First-principles data

| compound | space group | case | functional | remark | result | experiment |
|---|---|---|---|---|---|---|
| RbYTiO4 | I4mm | - | DFT-PBEsol | - | theoretical density 4.366 g/cm³; mean distance to the closest neighbouring atom 2.140 Å; a-axis length 3.563 Å; c-axis lattice parameter 17.16 Å; avg. NN distance at the Y site (8 neighbors) 2.465 Å | - |
| InGaN2 | P3m1 | -1% biaxial strain in the (0001) plane | GFN1-xTB (tight binding) | without LO-TO splitting | highest phonon wavenumber at q = 0 (without LO–TO splitting) 471 cm⁻¹ | - |
| S₂SeTeZn₄ | No. 25 | - | MACE-MPA-0 (machine-learned potential) | - | heat of formation -0.67 eV per atom | - |
| Cu₃F₁₂LiV₂ | No. 65 | - | PBE+U | - | a-axis length 6.617 Å; b 7.268 Å; c-axis lattice parameter 9.350 Å | - |
| AgLiP₂Se₆ | No. 5 | - | DFT-PBE | - | hole effective mass (harmonic mean over directions) 0.438 m_0 | - |
| Br₃K₂ | No. 167 | under 8 GPa | CHGNet 0.3.0 (machine-learned potential) | doubtful: it relaxed to a cell whose proportions differ from the given one's by over 8% | V/N 27.0 A^3/atom | - |
| LiNaO₆Ta₂ | No. 146 | - | DFT-PBE | - | bulk modulus 107 GPa | - |
| As₂Be₂Ca | No. 164 | uniaxial strain ∥ [0001]: +1% | GW (G0W0 from PBEsol) | - | theoretical smallest valence-to-conduction band gap at the same k-point 2.214 eV | - |
| WMoSe4 | P-3m1 | - | GFN1-xTB (tight binding) | - | elastic tensor component C33 75.62 GPa; elastic tensor component C44 10.72 GPa; Poisson's ratio (Hill) 0.247 | - |
| 51R-carborundum | - | +1.5% (0001) biaxial strain, out-of-plane dimension fixed | DFT (r2SCAN) | - | hole effective mass (harmonic mean over directions) 0.508 m_0; strain energy 8.758 meV per atom; avg. in-plane stress (+ = tension) 8.883 GPa | unstrained SiC (α, hexagonal, P63mc): hole mass = 1 m_e |
| defect chalcopyrite cadmium indium telluride | No. 82 | uniaxial strain ∥ [001]: +0.8% | DFT-PBEsol | - | V/N 34.5 A^3/atom | unstrained CdIn2Te4 (I-4): volume = 34.10 Å³/atom (diffraction) |
| Cu₂P₂Zr | No. 164 | (0001) in-plane biaxial strain of -0.8% | DFT-PBEsol | - | a-axis length 3.751 Å; c-axis lattice parameter 6.133 Å; theoretical density 6.228 g/cm³; mean distance to the closest neighbouring atom 2.346 Å; shortest Zr–neighbor distance in the first coordination shell 2.658 Å; maximum first-shell bond length around zirconium 2.658 Å | - |
| Ge₃Si | No. 115 | (100) in-plane biaxial strain of -1% | PET-MAD-S 1.6 (machine-learned potential) | without LO-TO splitting | highest phonon wavenumber at q = 0 (without LO–TO splitting) 400 cm⁻¹ | - |
| CrSBr | - | sheet, +1.2% uniaxial strain in its plane, at right angles to a shortest lattice vector | DFT (r2SCAN) | - | a-axis length 3.529 Å; b 4.809 Å; mean distance to the closest neighbouring atom 2.429 Å; geometric thickness (center to center of the outermost atoms) 5.596 Å; shortest Cr–neighbor distance in the first coordination shell 2.388 Å; maximum first-shell bond length around chromium 2.511 Å | - |
| hexagonal lanthanum sesquioxide | - | (0001) in-plane biaxial strain of +3% | DFT-PBE | - | a-axis length 4.056 Å; c-axis lattice parameter 5.957 Å; theoretical density 6.376 g/cm³; mean distance to the closest neighbouring atom 2.473 Å; shortest O–neighbor distance in the first coordination shell 2.401 Å; maximum first-shell bond length around oxygen 2.764 Å | unstrained La2O3 (D5_2 type, P-3m1): a = 3.94, c = 6.14 Å; unstrained La2O3 (P-3m1): density = 6.58 g/cm³ |
| Al₂Ni₃ | No. 123 | (001) in-plane biaxial strain of +2.25% | DFT-PBEsol | - | a-axis length 2.943 Å; c-axis lattice parameter 13.45 Å; theoretical density 6.559 g/cm³; mean distance to the closest neighbouring atom 2.464 Å; shortest Al–neighbor distance in the first coordination shell 2.440 Å; maximum first-shell bond length around aluminum 2.943 Å | - |
| Cd₂SeTe | No. 115 | (110) in-plane biaxial strain of -3.6% | PET-OMat-S (machine-learned potential) | - | V/N 32.1 A^3/atom | - |
| As₂GaIn₂P | No. 71 | under 2 GPa | DFT (LDA) | - | V/N 20.0 A^3/atom | - |
| Ag₂BaS₄Sn | No. 12 | - | DFT-PBE | doubtful | D(E) averaged from about 0.2 eV below to about 0.2 eV above EF 0.251 states/eV per atom | - |
| Br₆CdGe₂ | No. 164 | - | DFT (LDA) | - | bulk modulus 24 GPa | - |
| GaAlTe2 | - | sheet, +1.6% biaxial strain in its plane | DFT (r2SCAN) | doubtful | ionisation energy 5.70 eV | - |
| In₃Pd₃Sn₂ | No. 160 | under 6 GPa | DFT (r2SCAN) | - | D(E) averaged from about 0.2 eV below to about 0.2 eV above EF 0.375 states/eV per atom | - |
| AlGa₃O₆ | No. 146 | - | DFT-PBEsol | - | electron effective mass 0.27 m_0 | - |
| As₄K₂S₇ | No. 15 | - | MS2 | - | electron effective mass 1.61 m_0 | - |
| Hg3S2Te | I-4m2 | on the lattice of Cd3S2Te | DFT-PBE | - | elastic tensor component C44 10.37 GPa; Poisson's ratio (Hill) 0.402; aggregate compressional wave velocity VP 2.917 km/s; polycrystalline transverse sound velocity 1.184 km/s; elastic Debye temperature θD 129.6 K | - |
| CSTl₂V | No. 187 | - | DFT (r2SCAN) | - | D(E) averaged from about 0.2 eV below to about 0.2 eV above EF 0.169 states/eV per atom; spin polarization P close to the Fermi level 43.71 %; largest local magnetic moment (spin contribution) 1.044 μ_B | - |
| WMoO6 | Pm | - | rVV10 | doubtful | hole effective mass (harmonic mean over directions) 1.779 m_0 | - |
| HfZrO₄ (hafnium zirconate) | No. 88 | - | PBE0@PBE | - | theoretical band gap 7.00 eV | - |
| AlCTaTi | No. 160 | uniaxial strain ∥ [112̄0]: +3% | PET-MAD-S 1.6 (machine-learned potential) | - | V/N 14.2 A^3/atom | - |
| antifluorite dimagnesium plumbide | - | uniaxial strain ∥ [001]: +1.5% | PW91 | - | D(E) averaged from about 0.2 eV below to about 0.2 eV above EF 0.098 states/eV per atom; strain energy 0.954 meV per atom; uniaxial stress (tension positive) 0.645 GPa | - |
| MnS (manganous sulfide) | No. 166 | (0001) in-plane biaxial strain of -3.6% | DFT-PBEsol | - | a-axis length 3.450 Å; c-axis lattice parameter 8.948 Å; theoretical density 4.698 g/cm³; mean distance to the closest neighbouring atom 2.488 Å; shortest Mn–neighbor distance in the first coordination shell 2.488 Å; maximum first-shell bond length around manganese 2.489 Å | unstrained MnS (α, Fm-3m): density = 4.03 g/cm³ (pycnometric or direct) |
| ZrCoBi | F-43m | +1.5% uniaxial strain along [110], other dimensions held | GW (G0W0 from PBE) | - | theoretical smallest valence-to-conduction band gap at the same k-point 1.758 eV | - |